Calculated properties

Task: estimate the SevenNet-l3i5 (machine-learned potential) result for GaNi2Zn (space group No. 123) (remark: doubtful: it relaxed to a cell whose proportions differ from the given one's by over 8%).
Answer: V/N 12 A^3/atom

Task: estimate the vdW-DF-cx result for GaZr2 (space group No. 194).
Answer: V/N 19 A^3/atom
Experiment gives GaZr2 (I4/mcm) a volume of 20.39 Å³/atom (diffraction).

Task: estimate the PET-OMat-S (machine-learned potential) result for Be4CsP3 (space group No. 123).
Answer: V/N 17 A^3/atom

Task: estimate the vdW-DF3-opt1 result for Al3Ni2Rh (space group No. 164).
Answer: V/N 12 A^3/atom

Task: estimate the DFT-r2SCAN result for O3Sr (space group No. 41).
Answer: V/N 14 A^3/atom

Q: What does DFT-HSE06 give for CuO (space group P3m1) (remark: doubtful: a missing or small moment may come from starting with too little spin, or none)?
A: The V/N is 11 A^3/atom.
As measured, CuO (C2/c) has a volume of 10.11 Å³/atom (diffraction).

Q: What does PET-MAD-S 1.6 (machine-learned potential) give for ordered FrK3Te1.5Se0.5 (space group No. 42)?
A: The V/N is 48 A^3/atom.

Q: What does DFT (LDA) give for ordered Ta0.5Nb0.5As (space group No. 44)?
A: The V/N is 17 A^3/atom.

Task: estimate the DFT-HSE06 result for ordered Rb0.5K0.5SbS2 (space group No. 5) (biaxial ε_∥ = -0.8%, (001) plane).
Answer: V/N 32 A^3/atom

Q: What does r2SCAN+SOC give for TaZn5 (space group No. 189)?
A: The V/N is 15 A^3/atom.

Q: What does DFT-HSE06 give for NiCd2Zn3O6 (space group R3)?
A: The V/N is 13 A^3/atom.

Q: What does SevenNet-l3i5 (machine-learned potential) give for CdHf5 (space group No. 123) (-1% [100] uniaxial strain)?
A: The V/N is 22 A^3/atom.